- C32H28MnO10 (P-1): r2SCAN+rVV10 volume 9.6 Å³ per atom
- monoclinic MgSrRbI5 (C2/c): r2SCAN+rVV10 volume 46.4 Å³ per atom
- C5H4INO (Pna21): r2SCAN+rVV10 volume 12.8 Å³ per atom [experiment: volume = 13.10 Å³/atom (100 K, diffraction)]
- rhombohedral VAg3KTe4 (R3m): r2SCAN+rVV10 volume 31.1 Å³ per atom
- monoclinic Mn2NaCl6 (C2/m): r2SCAN+U volume 23.9 Å³ per atom
- tetragonal Rh4ScB4 (P42/nmc): r²SCAN volume 11.2 Å³ per atom
- orthorhombic RhSc4Te (Pnma): r²SCAN volume 21.6 Å³ per atom
- monoclinic InTaP2O8 (C2/m): r²SCAN volume 15.8 Å³ per atom
- MnRuPtZn (F-43m): r²SCAN volume 13.8 Å³ per atom
- orthorhombic In5Sc3 (Cmmm): r²SCAN volume 22.5 Å³ per atom
- triclinic ZnCuI3 (P-1): r2SCAN+rVV10 volume 32.9 Å³ per atom
- orthorhombic CuPt6Mg5 (Immm): r²SCAN volume 15.1 Å³ per atom
- monoclinic AgLaBaO3 (P21/m): r²SCAN volume 20.4 Å³ per atom
- tetragonal Al3ZnCu4La2 (P-4m2): r²SCAN volume 18.6 Å³ per atom
- monoclinic Al2SrH8 (C2/m): r²SCAN volume 11.9 Å³ per atom
- tetragonal IrCoCr2 (P4/mmm): r²SCAN volume 12.7 Å³ per atom
- monoclinic NbLiI6 (C2/m): r2SCAN+rVV10 volume 35.8 Å³ per atom
- PbMnOsO6 (P-31c): r2SCAN+U volume 13.1 Å³ per atom
- rhombohedral TaBa3LiO6 (R-3c): r²SCAN volume 16.1 Å³ per atom
- orthorhombic NiBi2TeO8 (Cmmm): r2SCAN+U volume 13.2 Å³ per atom
- cubic AlNiCoZr (F-43m): r²SCAN volume 14.2 Å³ per atom
- monoclinic C9H16BF4FeN5O3 (Cc): r2SCAN+rVV10 volume 9.5 Å³ per atom
- cubic GaCo4Y (F-43m): r²SCAN volume 14.0 Å³ per atom
- tetragonal Fr2HF4 (P4/mmm): r²SCAN volume 22.5 Å³ per atom